Q: What does LDA give for gamma′-Fe₄C?
A: The magnetization M is 1.56 μB per atom.

Task: estimate the PBEsol result for cubic perovskite CsSnI₃ (remark: doubtful: the gap is so narrow that the bands may be crossed or inverted).
Answer: theoretical electronic band gap 0.12 eV

Task: estimate the MACE-MPA-0 (machine-learned potential) result for BiRuFe2O6 [R3].
Answer: Voigt–Reuss–Hill shear modulus 35.76 GPa, modulus of elasticity (Hill average) 96.82 GPa, elastic tensor component C11 176.5 GPa, elastic tensor component C12 94.18 GPa, elastic tensor component C13 83.68 GPa and elastic tensor component C33 132.6 GPa

Task: estimate the PBE result for Dy₂Ni₃Ga₉ [Cmcm].
Answer: formation enthalpy -0.49 eV atom⁻¹

Task: estimate the PBEsol result for TaVS₅ [I4mm] (at a pressure of 1.5 GPa).
Answer: density of states N(E) averaged over approximately E_F ± 0.2 eV 0.558 states/eV per atom

Task: estimate the r2SCAN result for LiAgCO₃ [P1] (P1 ordering, 67% unlike pairs).
Answer: theoretical electronic band gap 2.27 eV

Task: estimate the PBE+D3(BJ) result for Tl₂Ga₂SSe₃ [P3m1].
Answer: calculated density 6.342 g/cm³, average nearest-neighbor distance ⟨d_NN⟩ 2.575 Å, a-axis length 3.901 Å, cell parameter along the c axis 16.23 Å and avg. NN distance at the Tl site (4 neighbors) 2.726 Å

Q: What does revPBE give for Li₂Br₃ [R3̄c] (at a pressure of 8 GPa)?
A: The density of states N(E) averaged over approximately E_F ± 0.2 eV is 0.867 states/eV per atom.

Task: estimate the MACE-MPA-0 (machine-learned potential) result for Fe₃PtNi₄ [P4/mmm].
Answer: elastic tensor component C44 121.5 GPa, ν (Hill average) 0.309, polycrystalline longitudinal elastic wave velocity v_l 5.562 km s⁻¹, polycrystalline shear wave velocity 2.925 km s⁻¹ and Debye characteristic temperature from elastic data 425.7 K

Task: estimate the PBE result for CdZn4SSe4 [Imm2].
Answer: m_h* (harmonic average over directions) 0.232 m0

Measurements on LiBr (Fm-3m) find a Poisson's ratio of 0.259 (rock salt, 300 K, Hill average of single-crystal elastic constants, ultrasonic pulse), a longitudinal speed of sound of 3.624 km/s (rock salt, 295 K, Hill average of single-crystal elastic constants, ultrasonic pulse), a transverse speed of sound of 2.07 km/s (at 298 K) and a Debye temperature of 274 K (NaCl structure, 0 K, from elastic constants, low-temperature limit).
Q: What does PBE give for NaCl-type LiBr?
A: The ν (Hill average) is 0.219, the polycrystalline longitudinal elastic wave velocity v_l is 3.789 km s⁻¹, the polycrystalline shear wave velocity is 2.274 km s⁻¹ and the Debye characteristic temperature from elastic data is 271.0 K.

Q: What does PBEsol give for MnPtNi6 [Fm-3m] (+1.5% uniaxial strain along [001])?
A: The density of states N(E) averaged over approximately E_F ± 0.2 eV is 1.228 states/eV per atom, the max. atomic spin moment m_s is 3.435 Bohr magnetons, the strain energy is 1.346 meV per atom and the σ_uniaxial (tensile > 0) is 2.631 GPa.